Simulation summary

- Ca2CrO4 [I4/mmm], spins alternating (110) planes: HSE largest spin moment on one atom 1.870 μB
- orthorhombic RuW3N4 [#42]: GGA-PBEsol calculated band gap 0.00 eV
- XeF2 [I4/mmm], at 2 GPa: MACE-MPA-0+D3(BJ) (machine-learned potential) (remark: without LO-TO splitting) top optical phonon 457 cm⁻¹
- C2H4S2 [Pna21], +0.75% shear strain between [010] and [100]: r2SCAN+D3(BJ) (remark: doubtful: the cell may not be fully relaxed) mean electron mass 2.35 electron masses
- orthorhombic SnZnCdO4 [#51], -3% uniaxial strain along [001], other dimensions held: r²SCAN uniaxial stress, positive in tension -6.423 GPa
- 2H-cuprous chromite, +1.5% biaxial strain in the (0001) plane: PBEsol+DMFT largest lasting moment of a d shell in the paramagnet 2.927 μB, largest instantaneous moment of a d shell 3.066 μB
- epsilon-dititanium nitride [#136], +2.4% biaxial strain in the (110) plane: GFN1-xTB (tight binding) volume 12.5 Å³ per atom [expt.: unstrained Ti2N (P42/mnm): volume = 12.37 Å³/atom (diffraction)]
- rhombohedral LaCsSeTe [#160]: r²SCAN hole mass (harmonic mean over directions) 0.625 m_e
- monoclinic Hf2SSe3 [#6]: r2SCAN+rVV10 lattice constant a 6.154 Å, lattice constant b 3.717 Å, lattice constant c 6.435 Å, density 7.061 g/cm³, mean distance to the nearest neighbour 2.601 Å, β of the conventional cell 90.13 °
- FeCo7 [P-6m2]: r²SCAN (remark: without LO-TO splitting) top optical phonon 289 cm⁻¹
- TaV2Rh3Ni6 [C2/m], +3% biaxial strain in the (100) plane: LDA density of states within about 0.4 eV of the Fermi level 0.992 states/eV per atom
- Ti3Au2In [P4/mmm]: PBEsol+DMFT largest lasting moment of a d shell in the paramagnet 0.454 μB, largest instantaneous moment of a d shell 1.710 μB, mass enhancement of the quasiparticles 1.433
- TiTaMn4 [F-43m]: GGA-PBEsol density of states within about 0.2 eV of the Fermi level 1.414 states/eV per atom, spin polarisation near the Fermi level -0.25 %, largest spin moment on one atom 0.538 μB
- rhombohedral VCr2CdO6 [#146]: SevenNet-0 (machine-learned potential) bulk modulus 170 GPa
- rhombohedral CdHgSTe [#160], +1% biaxial strain in the (0001) plane: r²SCAN strain normal to the (0001) plane -0.800 %
- triclinic SnZn2Ag4SiO8 [#1]: r²SCAN volume 13.9 Å³ per atom
- tetragonal WCuBa2O6 [#139]: GGA-PBEsol volume 13.2 Å³ per atom [expt.: WCuBa2O6 (I4/m): volume = 13.37 Å³/atom (diffraction)]
- Ni3Ag3Ga2 [Pmmm]: MACE-MPA-0 (machine-learned potential) (remark: without LO-TO splitting) top optical phonon 211 cm⁻¹
- monoclinic HfAg2Ba2Se4S [#8]: r²SCAN mean electron mass 0.45 electron masses
- orthorhombic Al5NiCuCo2Ru [#38]: r²SCAN density 6.526 g/cm³, mean distance to the nearest neighbour 2.478 Å, lattice constant a 2.913 Å, lattice constant b 4.070 Å, lattice constant c 20.43 Å, mean distance from the Cu site to its 14 nearest neighbours 2.679 Å
- Ba2InO4 [I4/mmm]: GGA-PBEsol bulk modulus 94 GPa
- CdHg3BeTe5 [R3m]: MACE-MPA-0+D3(BJ) (machine-learned potential) elastic constant C44 10.68 GPa, Poisson's ratio (Hill average) 0.367, longitudinal speed of sound in a polycrystal 2.937 km/s, transverse speed of sound in a polycrystal 1.346 km/s, elastic Debye temperature 141.5 K
- BaPdSn2 [Pnma]: MGGAC density of states within about 0.4 eV of the Fermi level 0.393 states/eV per atom
- Cs3RhF6 [R-3]: DD-RSH-CAM calculated band gap 9.04 eV